compound & symmetry & system & method & remark & result & experiment \\
\hline
γ-indium(II) selenide & R3m & - & TASK & - & computed widest gap near the Fermi level 1.063 eV; computed gap between filled and empty levels 1.063 eV & band gap 1.26 eV (300 K, Photoluminescence) \\
Tl$_{2}$PdBr$_{6}$ & Fm$\bar{3}$m & - & HSE06 hybrid DFT & - & density 5.817 g/cm³; mean distance to the nearest neighbour 2.737 Å; lattice constant a 10.43 Å; mean distance from Br to its nearest neighbour 2.464 Å & - \\
In$_{3}$As$_{2}$Sb & Pmm2 & neutral antisite Sb on the In sublattice ($\mathrm{Sb_{In}}$) (site 3 of 4), 24-atom cell, μ$_{i}$ = μ$_{i}$(pure element) & rev-vdW-DF2 & doubtful: it includes the strain energy of another functional's geometry & formation energy 1.5 eV & - \\
SnCdPb$_{2}$Te$_{4}$ & P4mm & Cl dopant on a Te site ($\mathrm{Cl_{Te}}$) (next to 1 Cd, 1 Pb and 4 Sn), substitution level 1/16 & DFT-LDA & - & substitution energy -0.7 eV & - \\
Pt$_{7}$Hf & I4/mmm & - & PET-OMat-S (machine-learned potential) & - & shear modulus (Hill average) 67.92 GPa; Young's modulus (Hill average) 185.4 GPa; elastic constant C11 285.4 GPa; elastic constant C12 200.6 GPa; elastic constant C13 199.0 GPa; elastic constant C33 291.5 GPa & - \\
Cu$_{4}$RbSe$_{3}$ & P4/mmm & Zn dopant on a Cu site ($\mathrm{Zn_{Cu}}$), substitution level 1/16 & r²SCAN+SOC & - & density of states within about 0.4 eV of the Fermi level 0.406 states/eV per atom & - \\
FeMoV$_{2}$ & Fm$\bar{3}$m & (110)-oriented surface, 6.2 Å thick & HISS+SOC & - & density of states within about 0.2 eV of the Fermi level 0.574 states/eV per atom & - \\
Al$_{4}$InSb$_{5}$ & I$\bar{4}$ & (100)-oriented surface, 9.8 Å thick & GGA-PBEsol & - & ionization energy 4.7 eV & - \\
V$_{2}$Cl$_{3}$Br$_{3}$ & P$\bar{6}$2m & - & r²SCAN+D3(BJ) & - & density of states within about 0.4 eV of the Fermi level 0.502 states/eV per atom; spin polarisation near the Fermi level 99.98 %; largest spin moment on one atom 1.940 μB & - \\
Al2O3 & C2/c & (001) surface, 11.6 Å film & GGA-PBEsol & - & surface energy 1.5 J/m² & Al2O3 (phase not stated): mean surface energy 0.9 J/m² \\
AlGa$_{5}$N$_{4}$P$_{2}$ & P3 & neutral P vacancy ($\mathrm{V_{P}}$) (next to 4 Ga), 36-atom cell, μ$_{i}$ = μ$_{i}$(pure element) & r2SCAN meta-GGA & - & formation energy 2.6 eV & - \\
Zn$_{2}$AuZr & F$\bar{4}$3m & (110)-oriented surface, 4.5 Å thick & r2SCAN meta-GGA & - & computed band gap 0.0 eV & - \\
MgI$_{2}$ (magnesium diiodide) & R$\bar{3}$m & nanosheet, thickness 1 layer & rVV10 & - & computed band gap 3.5 eV & - \\
ZrHfCN & I$\bar{4}$m2 & - & PET-OMat-S (machine-learned potential) & - & formation energy -1.4 eV per atom & - \\
MAX-phase GaV$_{2}$C & - & (11$\bar{2}$0)-oriented surface, 4.4 Å thick & r2SCAN meta-GGA & - & surface energy 2.5 J/m² & - \\
Ta$_{2}$Ba$_{3}$LiO$_{9}$ & P$\bar{3}$m1 & Zr dopant on a Ta site ($\mathrm{Zr_{Ta}}$), substitution level 1/6 & HSE06 hybrid DFT & doubtful: the cell isn't fully relaxed & density of states within about 0.4 eV of the Fermi level 0.509 states/eV per atom & - \\